Computed values

Formula & Space group & System & measured & Method & Remark & Result \\
\hline
tetragonal Ba2CoNiO5 & P4/mmm & - & - & TPSS & - & net magnetization 0.5 μ_B/atom \\
diamond cubic elemental silicon & Fd-3m & - & band gap 1.12 eV (diamond cubic, 300 K, absorptance spectroscopy with Tauc analysis) & PBE0@PBE & - & theoretical band gap 1.8 eV \\
tetragonal YSc2InN4 & I-4m2 & - & - & DFT-PBEsol & - & mh* (harmonic average over directions) 0.394 m0; G_Hill 126.8 GPa; isotropic Young's modulus in the Voigt–Reuss–Hill (VRH) scheme 311.4 GPa; C11 343.8 GPa; C12 110.5 GPa \\
tetragonal TiCrN2(110) & P4/mmm & 8.3 Å film & - & DFT-PBEsol & - & E_surf 1.4 J/m^2 \\
Na2LiSc3N3Cl3 & Cm & - & - & DFT-PBEsol & - & mean bond length at the Na site for 6-fold coordination 2.660 Å; mean bond length at the Li site for 6-fold coordination 2.467 Å \\
triclinic SnPbGe2Se2S2 & P1 & - & - & DFT (LDA) & doubtful: it includes the strain energy of another functional's geometry & energy of mixing ΔE_mix (reference states: SnGe3Se2S2 and SnPb3Se2S2, both in space group Pm) 5.424 meV/atom \\
rhombohedral Al2CS(11-20) & R3m & 6.9 Å film & - & HSE06@PBE & - & theoretical minimum vertical band gap 2.052 eV \\
hexagonal MnB2 (manganese diboride) & P6/mmm & Fe incorporated on the Mn sublattice, 1 in 8 & - & DFT-PBE & - & average DOS within approximately ±0.4 eV of the Fermi level 0.264 states/eV per atom; spin polarisation near the Fermi level 18.47 %; net spin magnetisation per cell 0.822 μB; highest spin moment of any atom 2.522 μB \\